Calculated properties

r²SCAN run on K3Au3P2 (space group R-3m) finished: high-frequency dielectric constant = 7.90
r²SCAN run on MgFe2P2 (space group I4/mmm) finished: net magnetic moment μ = 0.00 μB per atom
rev-vdW-DF2 run on PbTaS2 (space group P-6m2) finished: volume per atom = 21.8 Å^3/atom
r²SCAN+rVV10, with polar phonons by Feynman's polaron run on LiCd2SbI2 (space group I-4m2) finished: Fröhlich polaron mass for electrons = 0.197 m_e
the Bethe-Salpeter equation (on r²SCAN's bands) run on Hg2SO4 (mercurous sulfate) (space group P2/c) finished: lowest singlet exciton binding energy from the Bethe–Salpeter equation = 0.511 eV, energy offset ΔE of the lowest optically bright exciton from the lowest singlet state = 168 meV, total oscillator strength of the first bright excitonic transition = 2.38 per nm³, first bright exciton's oscillator strength in its most strongly absorbed polarisation = 7.1 per nm³, exciton singlet–triplet splitting = 471.5 meV
r²SCAN run on cubic spinel zinc indium sulfide finished: volume per atom = 21.5 Å^3/atom; vs experimental value: volume = 21.21 Å³/atom (diffraction)
r²SCAN+rVV10 run on SbSBr (antimony sulfobromide) (space group Pnma) finished: density = 4.83 g/cm³, energy above the convex hull of competing phases = -46 meV/atom, E_coh = 2.97 eV atom⁻¹; vs experimental value: density = 4.94 g/cm³ (298 K, X-ray)
r²SCAN run on CaHSeI (space group Ima2) finished: dn_avg/dP = 57.22 10⁻³ per GPa, max. stress optical coefficient (SOC) = 7.21 per TPa, maximum acousto-optic figure of merit M2 for longitudinal waves = 78.16 10⁻¹⁵ s³/kg, Brillouin figure (n⁷p²/ρv)_max = 614.7 10⁻⁹ m² s/kg